SnGeSe2 (R-3m) (+2% uniaxial strain along [11-20]) was studied in DFT-PBEsol, where its volume equals 24 A^3/atom.
In the lab, SrMnSn (P4/nmm) at ambient pressure shows a volume of 27.89 Å³/atom (diffraction). SrMnSn (P4/nmm) (at 2 GPa) was studied in DFT-PBEsol, where its volume equals 25 A^3/atom.
As measured, KAg2AsO4 (I-42m) has a volume of 15.42 Å³/atom (293 K, diffraction). KAg2AsO4 (I222) was studied in DFT-r2SCAN, where its volume equals 15 A^3/atom.
C$_3$GeSi$_8$ (No. 156) was studied in PET-OMAD-S (machine-learned potential), where its volume equals 15 A^3/atom.
Within HSE06+D3, ordered Mg$_{1.5}$Zn$_{0.5}$SnO$_3$ (No. 99) (at 3 GPa) is found to have a volume of 15 A^3/atom.
Experimentally, BaTiO3 (R3m) has a volume of 12.83 Å³/atom (diffraction). Within LAK, BaTiO3 (P3m1) is found to have a volume of 14 A^3/atom.
Within DFT-r2SCAN, Ca2RuCoSn4 (Amm2) (+0.5% biaxial strain in the (001) plane) is found to have a volume of 22 A^3/atom.
Ba2LiAg3Al4 (P-4m2) was studied in DFT-r2SCAN, where its volume equals 24 A^3/atom.